Calculated properties

## Ta2VO6 in P-31m, neutral O vacancy, 27-atom cell, from the pure elements
BLYP results
remark: doubtful: it includes the strain energy of another functional's geometry
defect formation energy: 6.03 eV

## NbMo3Se6Te2 in P3m1
HISS results
density of states within about 0.4 eV of the Fermi level: 0.211 states/eV per atom

## ScSeCl, sheet
LDA results
electron affinity: 4.98 eV

## monoclinic Y₈C₄Bi in C2/m, no. 12
rMS-RPBEl results
density of states within about 0.4 eV of the Fermi level: 0.711 states/eV per atom

## orthorhombic Ti₂PdSiGe in Pmc2₁, no. 26
r2SCAN+SOC results
energy of formation: -0.72 eV per atom

## Sr2CaAg3 in P-3m1, (11-20) surface, 8.0 Å film
r2SCAN+D3(BJ) results
work function: 2.63 eV

## CaCu₄Zn₄, (101)-oriented film, ≈11-Å-thick layer with the outermost Cu substituted by Li, indices in the ordered crystal's lattice basis
HSE06 results
density of states within about 0.2 eV of the Fermi level: 0.372 states/eV per atom

## orthorhombic WRh₃ in Pmmn, no. 59
TM results
remark: doubtful: it includes the strain energy of another functional's geometry
energy of formation: -0.25 eV per atom

## hexagonal La₆RuSn₂ (10-10) in P-62m, no. 189, 21.8 Å thick
r²SCAN results
density of states within about 0.2 eV of the Fermi level: 1.023 states/eV per atom

## trigonal HfV₂B₆ in P-31m, no. 162, Ga_B defect, sublattice concentration 1/18
TM results
remark: doubtful: it includes the strain energy of another functional's geometry
substitution energy: 3.72 eV

## BeAg2I4 in I-42m
HSE06 results
energy of formation: -0.60 eV per atom

## tetragonal Pt₃In (100) in I4/mmm, no. 139, 8.1 Å thick
HSE06 results
remark: doubtful: it includes the strain energy of another functional's geometry
surface energy: 1.61 J/m²

## Au8Sn in I4/mmm, (110) surface, 12.5 Å film
r²SCAN results
work function: 4.97 eV

## orthorhombic Au₈AgIn₂ (001) in Immm, no. 71, 17.7 Å thick
PBEsol results
work function: 4.68 eV

## cubic BaSnO₃, Hf_Sn defect, sublattice concentration 1/8
DSH results
calculated widest gap near the Fermi level: 4.515 eV
calculated gap between filled and empty levels: 4.515 eV
observed: undoped BaSnO3 (perovskite, Pm-3m): band gap 3.1 eV

## orthorhombic Sc₃FeC₄ (100) in Immm, no. 71, 5.0 Å thick
HISS results
calculated band gap: 0.00 eV
observed: bulk Sc3FeC4 (Immm): band gap 0 eV (a metal, no gap)

## tetragonal Mg₄Bi₂N in I4/mmm, no. 139
PET-OMat-S (machine-learned potential) results
volume: 21.0 Å³ per atom

## rhombohedral Mo₂AlC in R3m, no. 160, Mn_Mo defect (site 2 of 2), sublattice concentration 1/14
r2SCAN+rVV10 results
substitution energy: -0.05 eV

## monoclinic InGaN₂ in Cc, no. 9, neutral V_In defect (site 1 of 2), 32-atom supercell
HSE06 results
calculated widest gap near the Fermi level: 0.759 eV
calculated gap between filled and empty levels: 0.759 eV
net spin moment of the cell: 3 μB
largest spin moment on one atom: 0.701 μB
observed: In0.5Ga0.5N (alloy, wurtzite, P63mc): band gap 1.75 eV (film, 295 K, optical absorption)

## monoclinic Al₂O₃ (001) in P2₁/c, no. 14, 10.1 Å thick
r2SCAN+D3(BJ)-ATM results
electron affinity: 4.55 eV
observed: Al2O3 (phase not stated): electron affinity 1 eV

## monoclinic MgAg₈Sn₂ (110) in C2/m, no. 12, 7.9 Å thick
PET-OMat-S (machine-learned potential) results
surface energy: 0.80 J/m²

## tetragonal CaRhSi in P4/nmm, no. 129
optB86b-vdW results
density of states within about 0.4 eV of the Fermi level: 0.535 states/eV per atom

## monoclinic HfZrGe₂O₈ in Pm, no. 6
HSE06 results
calculated widest gap near the Fermi level: 3.846 eV
calculated gap between filled and empty levels: 3.846 eV

## hexagonal Al₃As₂Sb in P6₃mc, no. 186, Sn_As defect (site 1 of 2), sublattice concentration 1/16
DSH results
calculated widest gap near the Fermi level: 1.064 eV
calculated gap between filled and empty levels: 0.000 eV

## KAg2VO4 in I-42m, (100) surface, 14.5 Å film
r²SCAN results
surface energy: 0.42 J/m²

## AgNCO in P21/m, sheet, 1 layer
vdW-DF-C09 results
hole mass (harmonic mean over directions): 1.087 m_e

## monoclinic Rb₂ZnAsH in P2₁/m, no. 11
PBEsol results
energy of formation: -0.33 eV per atom

## tetragonal MnFe₂Al in I4/mmm, no. 139, Zn_Al defect, sublattice concentration 1/8
PBEsol+DMFT results
largest lasting moment of a d shell in the paramagnet: 2.283 μB
largest instantaneous moment of a d shell: 2.765 μB

## Sc3In2Te6 in C2/m, (110) surface, 5.9 Å film
SevenNet-l3i5 (machine-learned potential) results
surface energy: 0.33 J/m²

## CsAgCl3 in I4/mmm, Ba substituting for Cs, 1 in 6
r²SCAN results
lattice constant a: 7.277 Å
lattice constant c: 10.30 Å
change in volume per atom: -1.702 %

## rhombohedral Li₂MgCoN₂ in R3m, no. 160
SevenNet-l3i5 (machine-learned potential) results
remark: not the ground state
volume: 9.7 Å³ per atom

## MnIr2Al3 in P4/mmm, Hg substituting for Al (8-fold site), 1 in 12
HSE06 results
density of states within about 0.4 eV of the Fermi level: 0.280 states/eV per atom
spin polarisation near the Fermi level: -49.76 %
net spin moment of the cell: 13.94 μB
largest spin moment on one atom: 3.810 μB